Computed values

| compound | space group | system | functional | remark | result | experiment |
|---|---|---|---|---|---|---|
| orthorhombic LaYO₃ | - | H substituting for O (H_O) (4-fold site), 1 in every 24 substituted | MACE-MPA-0 (machine-learned potential) | - | substitution energy E_sub 4.54 eV | - |
| tetragonal CeAgAs₂ | P4/nmm | - | HSE03 | - | density of electronic states g(E) within roughly 0.2 eV on either side of the Fermi level 0.284 states/eV per atom; spin polarization near EF 23.02 %; max. atomic spin moment ms 0.916 Bohr magnetons | CeAgAs2 (orthorhombic HfCuSi2 derivative, Pbcm): ordered moment 1 μB (powder, for Ce, neutron diffraction) |
| rhombohedral Zr₂Ta₃C₅ | R-3m | O substituting for C (O_C) (site 3 of 3), doped with 6.67% oxygen | r2SCAN+SOC | - | density of electronic states g(E) within roughly 0.4 eV on either side of the Fermi level 0.224 states/eV per atom | - |
| rhombohedral Ti₂CSb | R-3m | - | r2SCAN meta-GGA | - | density of electronic states g(E) within roughly 0.2 eV on either side of the Fermi level 0.817 states/eV per atom; mean carrier speed at the Fermi energy 3.930 10⁵ m/s | - |
| Y₂PtIn | - | (110) slab, about 10 Å thick, orientation given in the ordered crystal's axes, with aluminum in place of the outermost indium | HSE06 hybrid DFT | - | calculated electronic band gap 0.00 eV | - |
| cubic CaRh₃O₄ | Pm-3n | neutral O vacancy (V_O), 32-atom supercell | DFT (PBEsol) | doubtful: the average over energy may be far from the value at the Fermi level itself, and can even change the other way | density of electronic states g(E) within roughly 0.4 eV on either side of the Fermi level 0.847 states/eV per atom | - |
| tetragonal SrRhAuGa₂ | P4/nmm | neutral Rh antisite on the Au site (Rh_Au), 30-atom supercell | r2SCAN+SOC | - | density of electronic states g(E) within roughly 0.4 eV on either side of the Fermi level 0.389 states/eV per atom | - |
| orthorhombic PrNiGe₂ | Cmcm | - | r2SCAN meta-GGA | doubtful: it includes the strain energy of another functional's geometry | ΔEf -0.83 eV/atom | - |
| monoclinic MgPd₇Sb₂As₂ | C2/m | Pb substituting for As (Pb_As), 1 in every 8 substituted | optB88-vdW | doubtful: it includes the strain energy of another functional's geometry | substitution energy E_sub 0.70 eV | - |
| monoclinic MoPAs(110) surface | C2/m | 8.9 Å thick | HLE17 | - | density of electronic states g(E) within roughly 0.2 eV on either side of the Fermi level 0.519 states/eV per atom | - |
| triclinic CsInBr₃ | P-1 | S substituting for Br (S_Br) (site 1 of 3), 1 in every 18 substituted | B1WC | doubtful | calculated largest gap near EF 1.412 eV | - |
| orthorhombic GaAl₂PSb₂ | Imm2 | - | HSE06 hybrid DFT | - | a 4.194 Å; b-axis lattice constant 12.57 Å; unit-cell edge length c 5.921 Å; theoretical density 4.236 g/cc; mean nearest-neighbour (NN) spacing 2.475 Å; shortest interatomic distance d_min 2.372 Å | - |
| Ag₂CrO₂ | - | (10-10) slab, t ≈ 10 Å, outermost Ag atoms replaced with Na | PBEsol+DMFT | - | maximum long-time d-shell magnetic moment in the paramagnetic phase 2.883 Bohr magnetons; largest instantaneous d-shell magnetic moment 3.039 Bohr magnetons | - |
| Rh4NiZnIn2 | P4/mmm | Hg substituting for Zn, 1 in 4 | BEEF-vdW | doubtful: it includes the strain energy of another functional's geometry | substitution energy E_sub 1.51 eV | - |
| monoclinic Ca₂Au₂Mg₃ZnGa₂ | C2 | - | DFT (PBEsol) | - | vt (polycrystal) 2.317 km s⁻¹; Debye temperature derived from elastic moduli 280.6 K | - |
| tetragonal Li₂PbGeSe₄(100) surface | I-42m | 6.8 Å thick | HSE06 hybrid DFT | - | IP 6.58 eV | - |